{"compound": "B1 FeO", "method": "GGA-PBEsol", "density of electronic states g(E) within roughly 0.2 eV on either side of the Fermi level [states/eV per atom]": 0.703, "Fermi velocity averaged over the Fermi surface [10⁵ m/s]": 3.261, "spin polarization near EF [%]": -62.13, "max. atomic spin moment ms [μB]": 3.490, "expt.": "ordered moment = 4.03 μB (for Fe, for the composition Fe₀.₉₉O, at 8 K, by neutron diffraction, on a powder)"}
{"compound": "La2YAl3O9", "space_group": "Cmmm", "system": "+1.6% biaxial strain in the (001) plane", "method": "GGA-PBEsol", "longest Al–neighbour distance in the first coordination sphere [Å]": 1.917, "lattice strain perpendicular to the (001) planes [%]": -1.067}
{"compound": "NaBaBi", "space_group": "P-62m", "method": "GGA-PBEsol", "calculated smallest direct gap [eV]": 0.391}
{"compound": "Cs2BiSbO4", "space_group": "C2", "system": "C2 order with 33% unlike pairs", "method": "MACE-MPA-0+D3(BJ) (machine-learned potential)", "formation energy per atom [eV/atom]": -1.63}
{"compound": "TaWMoAs3", "space_group": "P3m1", "method": "GGA-PBEsol", "density of electronic states g(E) within roughly 0.2 eV on either side of the Fermi level [states/eV per atom]": 0.508, "ħω_p (directional average) [eV]": 4.256, "in-plane Drude plasma frequency [eV]": 3.910, "intraband plasma frequency ωp (E ∥ c) [eV]": 4.875, "bulk resistivity × MFP, directional mean [10⁻¹⁶ Ω m²]": 13.26, "basal-plane resistivity scaling figure of merit (ρ0λ) [10⁻¹⁶ Ω m²]": 14.71}
{"compound": "NaMn2F7", "space_group": "Cmmm", "method": "PBE+U", "V/N [Å^3/atom]": 14.1}
{"compound": "Sn2SSe", "space_group": "Pmm2", "system": "-1.5% uniaxial strain along [010]", "method": "GGA-PBEsol", "V/N [Å^3/atom]": 24.9}
{"compound": "Ir3In", "space_group": "Pm-3m", "method": "MACE-MPA-0 (machine-learned potential)", "bulk modulus B0 [GPa]": 248}
{"compound": "KMgSb", "space_group": "P4/nmm", "method": "r²SCAN", "V/N [Å^3/atom]": 32.0, "expt.": "volume = 31.65 Å³/atom (diffraction)"}
{"compound": "Rh", "space_group": "Fm-3m", "method": "MS2", "density of electronic states g(E) within roughly 0.2 eV on either side of the Fermi level [states/eV per atom]": 1.185, "Fermi velocity averaged over the Fermi surface [10⁵ m/s]": 6.407}
{"compound": "α-berlinite AlPO4", "method": "GGA-PBE", "remark": "doubtful: it includes the strain energy of another functional's geometry", "formation energy per atom [eV/atom]": -2.55, "expt.": "formation enthalpy = -1733.4 kJ/mol (berlinite, 298.15 K)"}
{"compound": "Ti2TaNbRu4", "space_group": "P4/mmm", "system": "-1% uniaxial strain along [110]", "method": "r²SCAN", "remark": "doubtful", "density of electronic states g(E) within roughly 0.2 eV on either side of the Fermi level [states/eV per atom]": 0.757}
{"compound": "rock-salt LaSb", "space_group": "Fm-3m", "system": "+0.5% biaxial strain in the (001) plane", "method": "r²SCAN", "remark": "doubtful", "density of electronic states g(E) within roughly 0.2 eV on either side of the Fermi level [states/eV per atom]": 0.068}
{"compound": "HfZrO4", "space_group": "I-4m2", "system": "+4.5% shear strain between [110] and [001]", "method": "r²SCAN+D3(BJ)-ATM", "lowest optical phonon frequency at Γ (imaginary shown as negative) [1/cm]": 131.6, "mean high-frequency relative permittivity": 4.003, "polarization-averaged long-wavelength refractive index": 2.001}
{"compound": "Ru2PtNiSi4", "space_group": "Pm", "method": "r²SCAN", "V/N [Å^3/atom]": 13.5}
{"compound": "WRhCd2", "space_group": "Fm-3m", "method": "GGA-PBEsol", "V/N [Å^3/atom]": 16.5}
{"compound": "Fe4SeTe3", "space_group": "P4mm", "system": "-1.5% uniaxial strain along [100]", "method": "PBE+D3(BJ)", "c [Å]": 12.29, "theoretical density [g/cm³]": 7.286, "average nearest-neighbor distance [Å]": 2.487, "shortest Fe–neighbor distance in the first coordination shell [Å]": 2.384, "longest Fe–neighbour distance in the first coordination sphere [Å]": 2.574, "mean transverse normal strain [%]": 0.608}
{"compound": "Hf2Pd", "space_group": "I4/mmm", "method": "GGA-PBEsol", "V/N [Å^3/atom]": 18.8, "expt.": "volume = 19.48 Å³/atom (diffraction)"}
{"compound": "WS2", "space_group": "Fd-3m", "method": "SevenNet-0 (machine-learned potential)", "V/N [Å^3/atom]": 17.5, "expt.": "WS2 (R3m): volume = 17.74 Å³/atom (diffraction)"}
{"compound": "Fe3Ni2", "space_group": "C2/m", "system": "-0.75% uniaxial strain along [001]", "method": "GGA-PBE", "a-axis lattice constant [Å]": 11.72, "lattice parameter b [Å]": 4.026, "c [Å]": 2.449, "theoretical density [g/cm³]": 8.278, "average nearest-neighbor distance [Å]": 2.437, "shortest Fe–neighbor distance in the first coordination shell [Å]": 2.434}
{"compound": "In2Ga2S2TeSe", "space_group": "P3", "method": "rev-vdW-DF2", "remark": "doubtful: it includes the strain energy of another functional's geometry", "energy per atom referenced to the P31m atomic arrangement [meV per atom]": -0.244}
{"compound": "Co2Ge", "space_group": "Pnma", "system": "-1.5% uniaxial strain along [100]", "method": "GGA-PBE", "V/N [Å^3/atom]": 11.5}
{"compound": "YBCO (YBa2Cu3O7)", "system": "+1% uniaxial strain along [100]", "method": "optB88-vdW", "calculated band gap Eg [eV]": 0.00}
{"compound": "Ga2AsCl", "space_group": "P-6m2", "method": "rev-vdW-DF2", "theoretical density [g/cm³]": 4.108, "average nearest-neighbor distance [Å]": 2.550, "a-axis lattice constant [Å]": 3.475, "c [Å]": 19.31, "mean bond length between the As site and its 3 nearest neighbours [Å]": 2.555}
{"compound": "AgCu3O2", "space_group": "Cmce", "system": "+2% biaxial strain in the (001) plane, other dimensions held", "method": "GGA-PBE", "hole conductivity effective mass (directional harmonic mean) [mₑ]": 0.556}
{"compound": "LaAl6", "space_group": "Pm-3m", "method": "GGA-PBEsol", "remark": "doubtful: the average over energy may be far from the value at the Fermi level itself, and can even change the other way", "density of electronic states g(E) within roughly 0.2 eV on either side of the Fermi level [states/eV per atom]": 2.344}
{"compound": "AuCuSn2", "space_group": "Pmma", "system": "+1.5% uniaxial strain along [010]", "method": "GGA-PBE", "V/N [Å^3/atom]": 21.8}
{"compound": "In3P2Sb", "space_group": "C2221", "method": "PET-OMAD-S (machine-learned potential)", "V/N [Å^3/atom]": 28.1}
{"compound": "Pd", "space_group": "Fm-3m", "method": "GGA-PBE", "density of electronic states g(E) within roughly 0.2 eV on either side of the Fermi level [states/eV per atom]": 2.235, "Fermi velocity averaged over the Fermi surface [10⁵ m/s]": 2.741, "Voigt–Reuss–Hill shear modulus [GPa]": 42.60, "VRH Young's modulus [GPa]": 117.8, "elastic stiffness constant C11 [GPa]": 199.3, "elastic stiffness constant C12 [GPa]": 152.0, "expt.": "shear modulus = 44 GPa (fcc), Young's modulus = 121 GPa, C11 = 227 GPa (cubic, single crystal, 298 K, adiabatic), C12 = 173.5 GPa (single crystal)"}
{"compound": "Ag2HfMoF12", "space_group": "Cmmm", "method": "rev-vdW-DF2", "remark": "doubtful", "lowest optical phonon frequency at Γ (imaginary shown as negative) [1/cm]": -43.01}
{"compound": "CrCo3", "space_group": "R-3m", "method": "GGA-PBE", "formation energy per atom [eV/atom]": 0.11}
{"compound": "Fe4Pd", "space_group": "I4/mmm", "method": "GGA-PBE", "magnetic moment per atom [μ_B/atom]": 2.22}